DFT results

Mg2Zn3Se3Te2 (Cm); TASK; calculated bandgap energy: 3.00 eV
Al$_3$Ni$_3$RuTi (Amm2, no. 38), uniaxially strained by +1.6% along [100]; HSE06; calculated bandgap energy: 0.00 eV
C$_{10}$H$_8$Cl$_2$CuI$_2$N$_2$ (P-1, no. 2), uniaxially strained by +1.5% along [100]; optB88-vdW; magnetization M: 0.04 μB/atom
AgW$_6$Se$_8$ (R-3, no. 148); GFN1-xTB (tight binding); V/N: 20.0 A^3/atom
Pd$_4$W (I4/m, no. 87); EAM (force field); lowest zone-center optical phonon frequency (negative if imaginary): 109.1 cm-1
SrPtF6 (Fm-3m), +3% biaxial strain in the (001) plane; vdW-DF3-opt1; calculated bandgap energy: 2.49 eV
monoclinic ZrO2 (P21/c); LAK (remark: doubtful: the k-points may have missed a band edge, or a crossing of bands); m$_e$*: 1.88 mₑ
BaTeCl$_6$ (C2, no. 5); r²SCAN (remark: without LO-TO splitting); top zone-centre optical mode: 308 cm-1
ordered Ba$_{0.5}$Sr$_{0.5}$TlI$_3$ (R3, no. 146), uniaxially strained by +4.5% along [0001]; r²SCAN; V/N: 50.7 A^3/atom
Pd$_2$Pt$_7$Cu$_5$W$_2$ (I-42m, no. 121); PET-OMat-S (machine-learned potential) (remark: without LO-TO splitting); top zone-centre optical mode: 212 cm-1
C8H12N4 (P-1), at 0.5 GPa; r2SCAN+D3(BJ); largest C–ligand distance in the first coordination shell: 1.530 Å; volumetric change: -4.568 %
Al$_4$PdNiMn$_2$ (Pmmm, no. 47); r²SCAN; calculated bandgap energy: 0.00 eV
ordered GaO$_3$Br$_{0.5}$Cl$_{0.5}$ (R3m, no. 160); MACE-MPA-0 (machine-learned potential) (remark: doubtful: it relaxed to a cell whose proportions differ from the given one's by over 8%); V/N: 19.1 A^3/atom
Co2Ni2Cu3 (Imm2), at 16 GPa; HISS; electronic density of states near the Fermi level (within about 0.2 eV): 0.283 states/eV per atom; spin polarization near the Fermi level: -30.24 %; largest on-site spin moment: 2.201 Bohr magnetons
TaHfSe$_3$Te (Pm, no. 6); r²SCAN (remark: doubtful: it includes the strain energy of another functional's geometry); formation enthalpy: -1.05 eV per atom
Pt$_4$Rh$_3$ (Immm, no. 71), under 8 GPa; r²SCAN; V/N: 14.3 A^3/atom
Cu$_4$CaAs$_2$ (R-3m, no. 166), [11-20], [1-100] shear strain component = +3.6%; PBEsol; electronic density of states near the Fermi level (within about 0.2 eV): 0.216 states/eV per atom; E(ε) − E(0): 3.236 meV/atom; σ$_{shear}$: 1.845 GPa
Cu$_7$W (Fm-3m, no. 225), in the WCo$_7$ lattice; PBEsol; average nearest-neighbour interatomic distance: 2.487 Å; avg. NN distance at the Cu site (12 neighbors): 2.487 Å
HgZn4S2Te3 (Cm); r2SCAN+D3(BJ); calculated bandgap energy: 1.02 eV
CdS (Cmcm, no. 63); rVV10; V/N: 22.6 A^3/atom; vs measured: CdS (F-43m): volume = 24.81 Å³/atom (diffraction)
RbMnSe2 (C2/c); SevenNet-0 (machine-learned potential); V/N: 31.8 A^3/atom
ordered Cd$_{0.75}$Zn$_{0.25}$Se$_{0.625}$Te$_{0.375}$ (P3m1, no. 156); HSE06; calculated lowest direct band-gap energy E$_{dir}$: 0.919 eV
AlScO$_3$ (P6$_3$/mmc, no. 194); PBEsol; V/N: 11.1 A^3/atom; vs measured: AlScO3 (Pnma): volume = 9.30 Å³/atom (293 K, diffraction)
In$_5$N$_2$As$_2$Sb (R3m, no. 160), uniaxially strained by +1% along [0001]; PBEsol; E(ε) − E(0): 0.715 meV/atom; uniaxial stress σ (positive in tension): 1.014 GPa
BiSnAu$_2$In (C2/m, no. 12); r²SCAN; a: 13.88 Å; b: 4.481 Å; c lattice constant: 10.34 Å; calculated density: 10.97 g cm⁻³; average nearest-neighbour interatomic distance: 2.827 Å; β (conventional cell): 128.1 degrees
Pt$_5$Ir$_4$ (I4/mmm, no. 139), in the Co$_4$Pt$_5$ lattice; PBEsol; electronic density of states near the Fermi level (within about 0.2 eV): 1.172 states/eV per atom
ordered Cs$_{0.75}$Na$_{0.25}$Te (Immm, no. 71), uniaxially strained by -0.8% along [001]; B1WC; calculated lowest direct band-gap energy E$_{dir}$: 1.660 eV
Au$_4$Ti (I4/m, no. 87); LAK; electronic density of states near the Fermi level (within about 0.2 eV): 0.620 states/eV per atom
Ac$_2$SiI$_2$ (P-3m1, no. 164), -2% (0001) biaxial strain; rMS-RPBEl; calculated lowest direct band-gap energy E$_{dir}$: 0.350 eV
CoFe$_4$Mn$_3$ (P2/m, no. 10), under 10 GPa; PBEsol; largest Co–ligand distance in the first coordination shell: 2.398 Å; volumetric change: -3.928 %
SnPb$_4$S$_4$Te (I4mm, no. 107); PBEsol; formation enthalpy: -0.45 eV per atom
TaHf$_2$S$_5$Te (P3m1, no. 156); LDA; electronic density of states near the Fermi level (within about 0.2 eV): 0.367 states/eV per atom